DFT results

Q: What does DFT-LDA give for the (1 0 1) surface plane of tetragonal Ga5YLa4 (P4/mmm, #123) (14.4 Å slab)?
A: The E_vac − EF is 3.45 eV.

Q: What does HSE06 hybrid DFT give for a B atom occupying a Ga lattice site (B_Ga) (site 4 of 5) in rhombohedral ordered Ga0.625Al0.375N (R3m, #160) (with 20% boron)?
A: The a is 3.082 Å, the c-axis lattice parameter is 60.35 Å, the average nearest-neighbor distance at the 4-coordinate dopant site is 1.767 Å and the ΔV_atom/V_atom is -6.065 %.

Q: What does DFT (PBEsol) give for a neutral F vacancy (V_F) (5-fold site) in tetragonal HgCs2F5 (P4/mmm, #123) (32-atom supercell)?
A: The near-Fermi-level density of states (DOS, window half-width ≈ 0.4 eV) is 0.398 states/eV per atom.

Q: What does rigid-ion Morse (force field) give for triclinic TiMgO3 (P-1, #2)?
A: The volume per atom is 14.4 Å³/atom.
In experiments on TiMgO3 (R-3), the volume is 10.25 Å³/atom (diffraction).

Q: What does PET-OMAD-S (machine-learned potential) give for the (1 0 0) surface plane of tetragonal Pd2CaGeSi (I4mm, #107) (4.2 Å slab)?
A: The γ_surf is 1.10 J/m2.

Q: What does DFT-LDA give for hexagonal Mn2RbCsBr6 (P-6m2, #187) (remark: not the ground state)?
A: The magnetic moment per atom is 1.00 μB per atom.

Task: estimate the r2SCAN meta-GGA result for the (10-10) surface plane of hexagonal GaScMg (P6_3/mmc, #194) (4.1 Å slab).
Answer: γ_surf 1.57 J/m2

Q: What does HSE06 hybrid DFT give for the (1 0 0) surface plane of tetragonal Zn5SSe2Te2 (I-4m2, #119) (6.1 Å slab)?
A: The average nearest-neighbor distance is 2.448 Å, the film thickness (nucleus to nucleus) is 4.696 Å and the minimum nearest-neighbour distance is 2.315 Å.

Q: What does EV93 give for Cs2SiH6 (P-3m1)?
A: The ⟨ε∞⟩ is 2.980, the orientationally averaged refractive index in the long-wavelength limit is 1.726 and the birefringence Δn (ne − no) is -0.100.

Q: What does r2SCAN meta-GGA give for a neutral F interstitial (F_i) in cubic NiCdCs2F6 (Fm-3m, #225) (30-atom supercell) (remark: not the ground state)?
A: The total magnetization of the cell is 7 μ_B and the maximum spin magnetic moment on a single atom is 1.883 μ_B.

Task: estimate the DFT (PBEsol) result for a Ni atom occupying an Au lattice site (Ni_Au) in tetragonal Au2Ti (I4/mmm, #139) (substituted fraction x = 1/18).
Answer: near-Fermi-level density of states (DOS, window half-width ≈ 0.4 eV) 0.685 states/eV per atom, spin polarisation near the Fermi level 10.60 %, total magnetization of the cell 1.369 μ_B and maximum spin magnetic moment on a single atom 0.134 μ_B

Task: estimate the r2SCAN meta-GGA result for the (11-20) surface plane of hexagonal BiHf4AsP2 (P-6m2, #187) (7.5 Å slab).
Answer: E_vac − EF 4.08 eV